DFT results

| Compound | Space group | Case | Functional | Remark | Result | experiment |
|---|---|---|---|---|---|---|
| monoclinic TiF3 | C2/c, No. 15 | - | r²SCAN+U+rVV10 | - | magnetization M 0.25 Bohr magnetons per atom | - |
| Zr2Zn | I4/mmm | (110) surface | DFT-r2SCAN | - | E_surf 1.72 J/m2 | - |
| (001) monoclinic MgPt2Si2 surface | C2/m, No. 12 | - | DFT-r2SCAN | - | E_surf 1.01 J/m2 | - |
| Ca2MoO5 | P1 | - | DFT-HSE06 | - | calculated bandgap energy 3.48 eV | - |
| tetragonal Ca2Zn7Al | P-4m2, No. 115 | - | DFT-r2SCAN | - | atomic volume 18.6 Å³ per atom | - |
| (10-10) Ta2AlC MAX phase surface | - | - | DFT-r2SCAN | - | E_vac − E_F 4.02 eV | - |
| (103) orthorhombic Ti3C2N surface | Immm, No. 71 | - | DFT-r2SCAN | - | E_surf 1.61 J/m2 | - |
| trigonal BaCoO2 | P3_121, No. 152 | - | r²SCAN+U | - | magnetization M 0.00 Bohr magnetons per atom | - |
| monoclinic Pd2V8O15 | C2/c, No. 15 | - | DFT-r2SCAN | - | atomic volume 10.2 Å³ per atom | - |
| tetragonal LiAlGeSe4 | I-4, No. 82 | - | DFT-HSE06 | - | calculated direct band gap 3.28 eV | - |
| alpha-Ga2O3 | - | - | DFT-r2SCAN | - | calculated bandgap energy 3.55 eV | band gap 5.1 eV (α, corundum) |
| triclinic RuP3 | P-1, No. 2 | - | DFT-r2SCAN | - | magnetization M 0.00 Bohr magnetons per atom | - |
| (11-20) hexagonal Y(OH)3 surface | - | - | r²SCAN+rVV10 | - | E_surf 0.59 J/m2 | - |
| hexagonal Ni3Si | P6_3/mmc, No. 194 | - | DFT-r2SCAN | - | bulk modulus B_0 240 GPa | - |
| Mg4TeSe2S | P-4m2 | (201) surface | DFT-r2SCAN | - | E_surf 0.60 J/m2 | - |
| (001) orthorhombic Ti2ZnN surface | Cmcm, No. 63 | - | DFT-r2SCAN | - | E_vac − E_F 3.85 eV | - |
| antifluorite Li2Te | - | - | r²SCAN+rVV10 | - | shear modulus 20 GPa; Young's modulus of elasticity 49 GPa | - |
| (100) monoclinic Hf2CoAs surface | P2_1/m, No. 11 | - | DFT-r2SCAN | - | E_vac − E_F 4.22 eV | - |
| cubic CePtSb | F-43m, No. 216 | - | the relaxation of a second structure type (r²SCAN) | - | ΔE_g (DFT, original → ZrBeSi-type structure) -0.36 eV; volume change on transformation to the ZrBeSi-type structure -3.6 % | - |
| olivine Cd2GeO4 | - | - | DFT-HSE06 | - | calculated direct band gap 2.84 eV; calculated band gap in the presence of spin-orbit coupling 2.83 eV | band gap 3.15 eV (powder, photoelectrolysis spectra) |
| tetragonal Ca3BN3 | P4/mmm, No. 123 | - | AFQMC on the volume (with the RPA's size correction) | - | bulk modulus from auxiliary-field quantum Monte Carlo 82.7 GPa; AFQMC equilibrium volume 14.75 Å³ per atom; ΔV/V (AFQMC − DFT) 2.2 % | volume 14.78 Å³/atom (diffraction) |
| orthorhombic MnCo5 | Cmmm, No. 65 | - | DFT-r2SCAN | - | maximum on-site magnetic moment 3.32 μ_B; magnetic polarization J 2.20 T; spin polarization ratio at the Fermi energy (absolute value) 63 %; energy of the lowest non-ferromagnetic order relative to the ferromagnetic state 180.6 meV per magnetic atom | - |
| orthorhombic Cs2Bi2O5 | Imma, No. 74 | - | r²SCAN+rVV10 | - | atomic volume 18.7 Å³ per atom | - |
| LiHoPd6O8 | Pm-3 | - | DFT-HSE06 | 4f levels left out | calculated bandgap energy 0.47 eV | - |